strontium copper chromium sulfide (SrCuCrS3) (space group Cmcm), collinear up-up-down state / HSE (remark: doubtful: the k-mesh, or the interpolation on it, may be too coarse) / total energy with respect to the solution started from parallel spins 13.72 meV per Cr atom
Cu2RhAl3 intermetallic (space group P4/mmm) / PBEsol+DMFT / maximum long-time d-shell magnetic moment in the paramagnetic phase 0.062 μ_B / maximum equal-time d-shell moment 1.078 μ_B / quasiparticle mass enhancement factor m*/m_b 1.046
AuAg intermetallic (space group I41/amd), initial structure: I41/amd / RPA@r²SCAN / formation energy from the elements -0.1 eV atom⁻¹ [measured: Ag0.5Au0.5 (alloy, Fm-3m): formation enthalpy = -0.95 kcal/mol (solid solution)]
Rb2LiSbF6 (space group Fm-3m) / HSE06+BSE / binding energy of the lowest zero-momentum exciton 1.544 eV / energy of the first bright exciton 4.203 eV / n_BSE(589 nm) 1.726
CrPt5 (space group Cmmm) / MACE-MPA-0 (machine-learned potential) / K_0 243 GPa
C6H2F4 (space group P21/c) / vdW-DF3-opt2 / mean atomic volume 11 Å³ per atom [measured: volume = 11.81 Å³/atom (173 K, diffraction)]
BaLaPt intermetallic (space group P4/nmm) / SOGGA / G_Hill 9.08 GPa / E_VRH 25.36 GPa / C11 62.00 GPa / C12 25.48 GPa / C13 32.85 GPa / C33 58.78 GPa
SrCu2SiS4 (space group I-42m) / GW (G₀W₀@HSE06) / strong-absorption edge at α = 10 × 10⁴ cm⁻¹ 3.743 eV / reflectance (589 nm) 18.65 % / real part of the complex refractive index at 589 nm 2.521 / extinction coefficient k at 589 nm 0.000 / real part of the complex refractive index at 193 nm 2.611 / extinction coefficient k at 193 nm 0.981
chromium palladium sulfide (Cr2PdS6) (space group P-31m), under an applied pressure of 2 GPa / PBEsol+SOC / total magnetic moment per atom 0.5 μ_B/atom
Mo3VSe3Te5 (space group P3m1), under an applied pressure of 6 GPa / HSE / calculated bandgap 0.0 eV
NbNi2Al3 intermetallic (space group P4/mmm) / rMS-RPBEl / mean atomic volume 13 Å³ per atom
barium silver indium silicide (Ba2Ag4InSi3) (space group P-4m2) / HSE03 / calculated bandgap 0.0 eV
potassium ruthenium oxide (KRuO3) (space group Pm-3m) / r²SCAN / volumetric mass density 5.374 g/cm3 / mean distance to the closest neighbouring atom 2.097 Å / unit-cell parameter a 3.874 Å / K-site bond length averaged over the 3 nearest neighbours 2.739 Å
lanthanum cobalt germanide (LaCoGe3) (space group I4mm), (001) in-plane biaxial strain of +2%, no out-of-plane cell relaxation / r²SCAN / DOS near E_F (about ±0.2 eV) 0.383 states/eV per atom / strain-induced change in total energy 10.66 meV per atom / mean in-plane normal stress in the tension-positive convention 4.549 GPa
cesium sodium manganese hydride (Cs2NaMnH6) (space group P-3m1), FM configuration / GGA-PBEsol / mean atomic volume 18 Å³ per atom
Nb10W intermetallic (space group C2/m) / MACE-MPA-0 (machine-learned potential) / K_0 184 GPa